Computed values

PBE run on Pd2GeSi [P21/m], +2.25% biaxial strain in the (010) plane finished: density of states within about 0.2 eV of the Fermi energy = 0.277 states/eV per atom
PBE run on LaAgOS [No. 156] finished: V/N = 22.5 Å^3/atom; vs experiment: LaAgOS (P4/nmm): volume = 18.74 Å³/atom (diffraction)
PET-OMAD-S (machine-learned potential) run on CuPt-ordered InGaAs₂, -0.5% biaxial strain in the (0001) plane finished: V/N = 25.3 Å^3/atom
PBEsol run on ZnIn2O4 [Pnma], +2.4% uniaxial strain along [100] finished: maximum first-shell bond length around oxygen = 2.248 angstrom, strain averaged over the two transverse directions = -1.036 %
PBE+U run on Cs₂LiV₃F₁₂ [No. 166] finished: formation enthalpy = -3.25 eV/atom
PET-OMat-S (machine-learned potential) run on L10 NiFe [P4/mmm], +1.5% biaxial strain in the (001) plane, other dimensions held finished: strain energy per atom = 5.347 meV atom⁻¹, half-trace of the in-plane stress tensor (compression negative) = 4.955 GPa
RPBE run on In₃AlAs₄ [No. 156] finished: V/N = 29.3 Å^3/atom
optB88-vdW run on WCoNi2Si8 [P4mm] finished: density of states within about 0.4 eV of the Fermi energy = 0.299 states/eV per atom
LDA run on spinel ZnGa₂O₄ finished: V/N = 10.2 Å^3/atom
SevenNet-0 (machine-learned potential) run on Sc₂TiBiO₆ [No. 146] finished: G_Hill = 46.29 GPa, aggregate Young's modulus Y (VRH) = 124.2 GPa, elastic stiffness c11 = 216.6 GPa, elastic stiffness c12 = 120.8 GPa, elastic stiffness c13 = 96.04 GPa, elastic stiffness c33 = 151.9 GPa
r2SCAN run on Cd₂SSe [No. 156] finished: formation enthalpy = -0.78 eV/atom
PBE run on HgCd2SeTe2 [I-4m2] finished: calculated density = 6.143 g cm⁻³, average nearest-neighbor distance = 2.790 angstrom, a = 4.601 angstrom, c = 19.40 angstrom, average nearest-neighbor distance at the 4-coordinate Cd site = 2.788 angstrom
LDA run on MoB [I41/amd], -2.4% biaxial strain in the (001) plane finished: V/N = 9.7 Å^3/atom; vs experiment: unstrained MoB (I41/amd): volume = 10.23 Å³/atom (diffraction)
r2SCAN run on RbZn₂BO₃Br₂ [No. 155] finished: calculated Eg (direct) = 4.494 eV; vs experiment: optical gap = 5.79 eV (UV absorption edge)
PW91 run on InAl₂PAs₂ [No. 119], at 0.5 GPa finished: calculated VBM–CBM gap = 1.08 eV
vdW-DF-cx run on Cs₃Cl₂Br [No. 71], -1.2% uniaxial strain along [100] finished: calculated VBM–CBM gap = 4.72 eV